Measurements on unstrained WS2 (P63/mmc) find a highest zone-centre phonon of 438.3 cm⁻¹ (powder, 300 K, infrared reflectance). We ran rev-vdW-DF2 on 2H-tungsten(IV) sulfide [P63/mmc, No. 194] (+2.25% uniaxial strain along [11-20]) (remark: without LO-TO splitting) and found that its highest Γ-point phonon frequency is 426 1/cm.
We ran DFT (PBEsol) on rhombohedral Mg2Hg5S7 [R3m, No. 160] (+3% shear strain between [0001] and [1-100]) (remark: without LO-TO splitting) and found that its highest Γ-point phonon frequency is 357 1/cm.
When rhombohedral Hf2RuAl3 [R-3m, No. 166] is calculated with N12 (remark: without LO-TO splitting), the highest Γ-point phonon frequency is 486 1/cm.
We ran PET-OMat-S (machine-learned potential) on orthorhombic InBPSb [Pmm2, No. 25] (remark: without LO-TO splitting) and found that its highest Γ-point phonon frequency is 734 1/cm.
We ran r2SCAN meta-GGA on tetragonal Hf2N (dihafnium nitride) [I41/amd, No. 141] (remark: without LO-TO splitting) and found that its highest Γ-point phonon frequency is 536 1/cm.
When monoclinic K2ThSnS4 [P2/m, No. 10] (on the lattice of Rb2ThSnS4) is calculated with DFT (PBEsol) (remark: without LO-TO splitting), the highest Γ-point phonon frequency is 278 1/cm.
We ran DFT-LDA on RbMgSb [P4/nmm] (at 1.5 GPa) (remark: without LO-TO splitting) and found that its highest Γ-point phonon frequency is 274 1/cm.
We ran DFT (PBEsol) on tetragonal IrPdNi2Ge2 [P4mm, No. 99] (remark: without LO-TO splitting) and found that its highest Γ-point phonon frequency is 296 1/cm.
When monoclinic Ag2ZnGeS3Se [Cm, No. 8] is calculated with PET-OMat-S+D3(BJ) (machine-learned potential) (remark: without LO-TO splitting), the highest Γ-point phonon frequency is 362 1/cm.
In the lab, Cu2O (Pn-3m) at ambient pressure shows a highest zone-centre phonon of 79 meV (Γ4- (Γ15-) mode). We ran DFT (PBEsol) on cuprite red copper oxide (at 2 GPa) (remark: without LO-TO splitting) and found that its highest Γ-point phonon frequency is 667 1/cm.
We ran PET-MAD-S 1.6 (machine-learned potential) on NaKTe [F-43m] (remark: without LO-TO splitting) and found that its highest Γ-point phonon frequency is 139 1/cm.
We ran DFT (PBEsol) on rhombohedral In2GaAlSb4 [R3m, No. 160] (remark: without LO-TO splitting) and found that its highest Γ-point phonon frequency is 309 1/cm.
We ran r2SCAN meta-GGA on monoclinic MgGa2S2Te2 [C2, No. 5] (remark: without LO-TO splitting) and found that its highest Γ-point phonon frequency is 326 1/cm.
We ran DFT (PBEsol) on NbW3CN3 [P3m1] (remark: without LO-TO splitting) and found that its highest Γ-point phonon frequency is 703 1/cm.
We ran r2SCAN meta-GGA on tetragonal GeSi2 [I-4m2, No. 119] (remark: without LO-TO splitting) and found that its highest Γ-point phonon frequency is 487 1/cm.
When tetragonal Ag2Cu2TiTe4 [I-42m, No. 121] (+1.5% biaxial strain in the (001) plane, other dimensions held) is calculated with r2SCAN meta-GGA (remark: without LO-TO splitting), the highest Γ-point phonon frequency is 268 1/cm.